SevenNet-l3i5 (machine-learned potential) run on Al4NiPt2Co (#6) (remark: without LO-TO splitting) finished: top zone-centre optical mode = 348 cm-1
Vashishta (force field) run on β-quartz SiO2, +0.5% biaxial strain in the (0001) plane finished: cell volume per atom = 13 Å³ per atom; vs expt.: unstrained SiO2 (P6222): volume = 13.23 Å³/atom (diffraction)
MACE-MPA-0 (machine-learned potential) run on VWCrO6 (#113), +1.2% biaxial strain in the (001) plane finished: strain energy Es = 2.913 meV/atom, average in-plane stress (σxx + σyy)/2 (tensile > 0) = 3.437 GPa
PET-OMAD-S (machine-learned potential) run on Ge2As2STe4 (Cm) finished: frequency of the lowest Γ-point optical mode (negative values denote imaginary frequencies) = -128.9 cm-1
PBEsol run on AgCsF2 (#123) finished: calculated Eg^dir = 1.695 eV
PBEsol run on beta-quartz GeO2 finished: density = 3.526 g/cc, average nearest-neighbor distance ⟨dNN⟩ = 1.736 Å, unit-cell edge length a = 5.381 Å, c lattice constant = 5.897 Å, ⟨dNN⟩ (Ge site, 4-fold coordination) = 1.736 Å; vs expt.: GeO2 (rutile structure, P42/mnm): density = 6.279 g/cm³ (298 K)
Stillinger-Weber (force field) run on ordered ZnS0.75Se0.25 (#6), +0.75% uniaxial strain along [001] finished: strain energy Es = 0.309 meV/atom, applied uniaxial stress (σ > 0 for tension) = 0.649 GPa
r2SCAN run on Pb2STe (Pmm2), -1.5% biaxial strain in the (100) plane finished: cell volume per atom = 31 Å³ per atom
MACE-MPA-0 (machine-learned potential) run on TaTiC2 (#123) finished: formation enthalpy = -0.8 eV per atom
PBEsol run on SnTiPb2O6 (#123), P4/mmm order with 67% unlike pairs finished: cell volume per atom = 13 Å³ per atom
r2SCAN run on HgTlCl3 (#221) finished: formation enthalpy = -0.9 eV per atom
PBEsol run on ordered Ge0.4375Si0.5625 (#6), -2.4% biaxial strain in the (010) plane finished: unit-cell edge length a = 7.649 Å, unit-cell edge length b = 3.977 Å, c lattice constant = 11.47 Å, density = 3.843 g/cc, average nearest-neighbor distance ⟨dNN⟩ = 2.342 Å, d_min(Ge–first shell) = 2.356 Å
PBEsol run on Au2CaBaSi2 (#25), -4.5% uniaxial strain along [001] finished: average DOS within approximately ±0.2 eV of the Fermi level = 0.575 states/eV per atom, applied uniaxial stress (σ > 0 for tension) = -3.802 GPa
PBE run on RuSi (#129) finished: density = 7.997 g/cc, average nearest-neighbor distance ⟨dNN⟩ = 2.414 Å, unit-cell edge length a = 3.105 Å, c lattice constant = 5.562 Å, minimum distance from Ru to any other atom = 2.414 Å; vs expt.: RuSi (cubic): density = 8.246 g/cm³
PBEsol run on TiCoPtAl (P4mm), on the lattice of TiCoNiAl finished: calculated energy gap = 0.0 eV
PBE0@PBE run on β-Si3N4 finished: calculated Eg^dir = 6.749 eV; vs expt.: Si3N4 (c (cubic), Fd-3m): band gap = 4.8 eV
PBE run on Bi4Mn2CaBa (#99), -2% biaxial strain in the (100) plane (remark: not the ground state; doubtful) finished: average DOS within approximately ±0.2 eV of the Fermi level = 0.585 states/eV per atom
LDA run on Sb2SeTe2, 2D form, +1.2% biaxial strain in its plane finished: calculated Eg^dir = 0.798 eV
PBEsol run on stibiocolumbite (SbNbO4), +0.5% biaxial strain in the (001) plane (remark: without LO-TO splitting) finished: top zone-centre optical mode = 879 cm-1
HSE06@PBE run on quartz-type BeF2 (#152), +0.75% shear strain between [11-20] and [0001] finished: calculated Eg^dir = 10.61 eV
LDA run on Cu3F2Br4 (I4/mmm) (remark: doubtful; without LO-TO splitting) finished: top zone-centre optical mode = 578 cm-1
optB88-vdW run on FePS3 (C2/m), +2.4% biaxial strain in the (001) plane, other dimensions held (remark: not the ground state) finished: largest atomic spin magnetic moment = 3.313 Bohr magnetons, strain energy Es = 10.52 meV/atom, average in-plane stress (σxx + σyy)/2 (tensile > 0) = 3.428 GPa; vs expt.: unstrained FePS3 (monoclinic layered, C2/m): ordered moment = 4.52 μB (single crystal, for Fe, 2 K, single-crystal neutron diffraction)
WC run on SnAgCoMn (#216), -0.8% uniaxial strain along [111] finished: magnetic moment per atom = 1.0 μB per atom
r2SCAN run on Ge3Si5 (Cm), -1.5% biaxial strain in the (100) plane finished: cell volume per atom = 21 Å³ per atom
rev-vdW-DF2 run on ZrAsF (#187), at 2 GPa finished: density = 6.583 g/cc, average nearest-neighbor distance ⟨dNN⟩ = 2.442 Å, ⟨dNN⟩ (Zr site, 6-fold coordination) = 2.549 Å
HSE06 run on CaCrF4 (I4/mcm), spins alternating (101) planes finished: calculated energy gap = 4.7 eV
PET-OMAD-S (machine-learned potential) run on GeSb2Se4 (#160) (remark: doubtful: it includes the strain energy of another functional's geometry) finished: total energy with respect to the I-4m2 structure = -72.75 meV/atom
GFN1-xTB (tight binding) run on SiGe (P63/mmc), -2.4% uniaxial strain along [11-20] finished: strain energy Es = 4.708 meV/atom, applied uniaxial stress (σ > 0 for tension) = -2.725 GPa
PBE run on SnHfZn2O6 (#146) finished: formation enthalpy = -2.1 eV per atom
PBE0@PBE run on Na3As-type Rb3Sb, -4.5% uniaxial strain along [1-100] finished: calculated Eg^dir = 1.430 eV; vs expt.: Rb3Sb (cubic, Li3Bi type, Fm-3m): band gap = 1.0 eV (p-type)
LDA run on PbCdAs2 (#115), at 4 GPa (remark: doubtful) finished: average DOS within approximately ±0.2 eV of the Fermi level = 0.150 states/eV per atom
SevenNet-0 (machine-learned potential) run on Hf3Nb3CrN7 (Cm) finished: Hill shear modulus = 76.50 GPa, E_VRH = 210.6 GPa, Voigt-Reuss-Hill Poisson ratio ν_VRH = 0.377, longitudinal sound velocity vl (polycrystalline) = 6.143 km s⁻¹, isotropic aggregate VS = 2.732 km s⁻¹, θD^el = 410.7 K